First-principles data

A neutral vacancy on the Mg sublattice (site 2 of 2) in Mg<sub>2</sub>TiGeO<sub>6</sub> (space group R3, No. 146) (supercell size: 40 atoms) was studied in PBE, where its average outward movement of the atoms coordinating the defect site equals 0.137 angstrom and its maximum host-atom displacement equals 0.195 angstrom.
Li<sub>6</sub>Sb<sub>2</sub>Se<sub>5</sub>S (space group P1, No. 1) was studied in PBEsol, where its Se–neighbour distance averaged over the 5 closest atoms equals 2.614 angstrom.
Within r2SCAN, a neutral vacancy on the As sublattice (site 2 of 3) in GaAl<sub>3</sub>PAs<sub>3</sub> (space group R3m, No. 160) (supercell size: 32 atoms) is found to have a total spin moment m<sub>s</sub> of the cell of 0.920 Bohr magnetons and a maximum atom-resolved spin moment of 0.065 Bohr magnetons.
TiCrI6 (space group R3) was studied in PBE+D3(BJ), where its volume per atom equals 33.4 Å³/atom.
Cs<sub>4</sub>Sn<sub>3</sub>PbBr<sub>12</sub> (space group Im-3m, No. 229) was studied in PET-OMat-S+D3(BJ) (machine-learned potential), where its enthalpy of formation equals -1.51 eV per atom.
The (001) surface of rock-salt ZrN (space group Fm-3m) (9.1 Å film) was studied in PBEsol, where its surface energy σ equals 1.66 J/m².
P substituting for Se (site 4 of 4) in InGa3Se4 (space group P3m1) (1 in 16) was studied in LAK (remark: doubtful: the moment doesn't fit the electron count, so bands are partly filled on this k-mesh), where its total spin moment m<sub>s</sub> of the cell equals 0.556 Bohr magnetons and its maximum atom-resolved spin moment equals 0.070 Bohr magnetons.
A Sb-for-S substitution (next to 3 Re) in SnReS<sub>4</sub> (space group P-6m2, No. 187) (1/16 substitution) was studied in LDA, where its density of states within about 0.4 eV of the Fermi energy equals 0.355 states/eV per atom.
Within LDA, a sheet of Sb2S3 (space group P-3m1) (2 layers) is found to have an energy of cleavage of 0.28 J/m².
The (10-10) surface of wurtzite ZnO (space group P63mc) (5.7 Å film) was studied in PBE, where its surface energy σ equals 0.77 J/m².
Within rigid-ion Morse (force field), SrZrO3 (space group Imma) is found to have a volume per atom of 14.1 Å³/atom. When SrZrO3 (Pnma) is measured, the volume is 13.79 Å³/atom (diffraction).
TaFe (space group Pm-3m, No. 221) was studied in PBE, where its density ρ equals 13.67 g/cm^3, its average nearest-neighbor distance equals 2.654 angstrom, its Ta–neighbour distance averaged over the 8 closest atoms equals 2.654 angstrom and its Fe–neighbour distance averaged over the 8 closest atoms equals 2.654 angstrom.
MgLaAuAl (110) (space group F-43m, No. 216) (12.7 Å slab) was studied in revPBE, where its density of states within about 0.2 eV of the Fermi energy equals 0.577 states/eV per atom.
Within PBE, a two-dimensional crystal of Zr<sub>4</sub>S<sub>4</sub>TeSe<sub>3</sub> is found to have an ionization potential (IP) of 5.48 eV.
Within rVV10, Na<sub>2</sub>TaNbO<sub>6</sub> (space group R-3, No. 148) is found to have a calculated smallest direct gap of 2.307 eV.
Within PBEsol, CsAg<sub>3</sub>S<sub>2</sub> (100) (space group C2/m, No. 12) (21.9 Å slab) is found to have an average nearest-neighbor distance of 2.620 angstrom, a slab thickness between the outermost nuclei of 21.94 angstrom and a shortest nearest-neighbor distance of 2.289 angstrom.